Computed values

| formula | space group | system | method | remark | result | experiment |
|---|---|---|---|---|---|---|
| Sn3Si7 | I-4m2 | -3% uniaxial strain along [110] | DFT (PBEsol) | - | lowest optical phonon at the zone centre (negative if imaginary) 25.58 cm⁻¹ | - |
| tetragonal PbTiO3 | P4mm | +2.25% shear strain between [001] and [100] | DFT (PBEsol) | - | lowest optical phonon at the zone centre (negative if imaginary) 94.39 cm⁻¹; mean electronic relative permittivity 6.983; long-wavelength refractive index (mean over directions) 2.643 | unstrained PbTiO3 (P4mm): electronic permittivity = 6.25, refractive index = 2.668 (ceramic, at 633 nm, 300 K, ellipsometry) |
| CaCuCN | P4/nmm | - | DFT (PBEsol) | - | lowest optical phonon at the zone centre (negative if imaginary) 127.1 cm⁻¹; resistivity from phonons at 300 K (in the basal plane) 30.41 μΩ cm; resistivity from phonons at 300 K (along c) 37.65 μΩ cm; electron-phonon coupling constant λ 0.549; electrons' mean free path at 300 K 4.297 nm | - |
| gadolinium sulfofluoride (GdSF) | P4/nmm | - | DFT (PBEsol) | - | lowest optical phonon at the zone centre (negative if imaginary) 85.35 cm⁻¹ | - |
| Cu1 Sb2 Sn1 | Cmmm | - | hybrid DFT (HSE06) | - | lowest optical phonon at the zone centre (negative if imaginary) 55.01 cm⁻¹ | - |
| Nb1 Ni2 | Fd3̄m | - | HSE12 | - | lowest optical phonon at the zone centre (negative if imaginary) -131.5 cm⁻¹ | - |
| S4 Te2 Zr3 | P3̄m1 | +0.5% (0001) biaxial strain | r2SCAN+rVV10 | - | lowest optical phonon at the zone centre (negative if imaginary) 19.37 cm⁻¹ | - |
| Y3PtGa3Si2 | P-62m | - | hybrid DFT (HSE06) | - | lowest optical phonon at the zone centre (negative if imaginary) 95.44 cm⁻¹ | - |
| Mo1 Nb4 | I4/m | -1% (001) biaxial strain | PET-OMAD-S (machine-learned potential) | - | lowest optical phonon at the zone centre (negative if imaginary) 137.6 cm⁻¹ | - |
| Mo1 S4 Zr1 | Pmmn | +3.6% uniaxial strain parallel to [100] | GFN1-xTB (tight binding) | doubtful: it relaxed to a cell whose proportions differ from the given one's by over 8% | lowest optical phonon at the zone centre (negative if imaginary) 24.34 cm⁻¹ | - |
| Mg2 Pt1 Zn3 | R3̄m | - | DFT (PBEsol) | - | lowest optical phonon at the zone centre (negative if imaginary) 74.08 cm⁻¹ | - |
| Pt1 W1 Zr6 | I4/mmm | - | PET-OMAD-S (machine-learned potential) | - | lowest optical phonon at the zone centre (negative if imaginary) 92.90 cm⁻¹ | - |
| Al1 As2 Ga3 N2 | Cm | - | PET-OMat-S (machine-learned potential) | - | lowest optical phonon at the zone centre (negative if imaginary) 46.40 cm⁻¹ | - |
| ordered ZnS₀.₅Se₀.₅ | I4₁/amd | P = 2 GPa | SevenNet-l3i5 (machine-learned potential) | - | lowest optical phonon at the zone centre (negative if imaginary) -63.47 cm⁻¹ | - |
| silver monochloride (AgCl) | P6₃/mmc | - | HISS | - | lowest optical phonon at the zone centre (negative if imaginary) -63.72 cm⁻¹ | - |
| Al1 Ga1 In2 S4 | P1 | lattice fixed to that of In₂AlGaSe₄ | PET-OMat-S (machine-learned potential) | - | lowest optical phonon at the zone centre (negative if imaginary) 23.67 cm⁻¹ | - |